First-principles data

Experimentally, GaV4Se8 (rhombohedral distorted lacunar spinel, R3m) has a saturation moment per atom of 0.06538 μB (1.8 K, SQUID magnetometry). DFT (r2SCAN) gives lacunar spinel GaV4Se8 (space group F-43m) a net spin moment of 0.38 Bohr magnetons per atom.

DFT (r2SCAN) gives Hf6Ge5 (space group Ibam, #72) a net spin moment of 0.00 Bohr magnetons per atom.

hybrid DFT (HSE06) gives Sr3O2(SO4) (space group Cmc2_1, #36) a net spin moment of 0.00 Bohr magnetons per atom.

hybrid DFT (HSE06) gives barium zinc oxysulfide (space group Cmcm, #63) a net spin moment of 0.00 Bohr magnetons per atom.

DFT (r2SCAN) gives CaMgCd2Te4 (space group I-4, #82) a net spin moment of 0.00 Bohr magnetons per atom.

r2SCAN+rVV10 predicts that Nb2TeSe3I4 (space group P-1, #2) has a net spin moment of 0.00 Bohr magnetons per atom.

r2SCAN+rVV10 predicts that Dy2CF2 (space group P-3m1) (remark: 4f moments left out) has a net spin moment of 0.00 Bohr magnetons per atom.

r2SCAN+rVV10 gives Na3Ca2Th3F18 (space group I-43m) a net spin moment of 0.00 Bohr magnetons per atom.

hybrid DFT (HSE06) gives Ca10(AsO4)6(O2) (space group P-3, #147) a net spin moment of 0.00 Bohr magnetons per atom.

DFT (r2SCAN) predicts that PdAg3 (space group Pm-3m, #221) has a net spin moment of 0.00 Bohr magnetons per atom.

DFT (r2SCAN) predicts that NdRuHgSi (space group P4/nmm, #129) (remark: 4f moments left out) has a net spin moment of 0.00 Bohr magnetons per atom.

DFT (r2SCAN) predicts that SrB2C2 (space group P4/mbm, #127) has a net spin moment of 0.00 Bohr magnetons per atom.